Computed values

compound & space group & case & method & remark & result & experiment \\
\hline
In$_2$PAs & Cm, no. 8 & - & DFT-PBE & doubtful: it includes the strain energy of another functional's geometry & energy of formation -0.2 eV/atom & - \\
cubic perovskite SrNbO$_3$ & - & -0.5% biaxial strain in the (001) plane & PET-MAD-S 1.6 (machine-learned potential) & - & volume 13 Å³/atom & unstrained SrNbO3 (Pnma): volume 13.07 Å³/atom (diffraction) \\
Hf$_3$TiO$_8$ & P-4m2, no. 115 & - & r²SCAN+SOC & - & volume 11 Å³/atom & - \\
InAlO$_3$ & R3c, no. 161 & - & DFT-PBE & - & hole mass (harmonic mean over directions) 2.664 m_e & - \\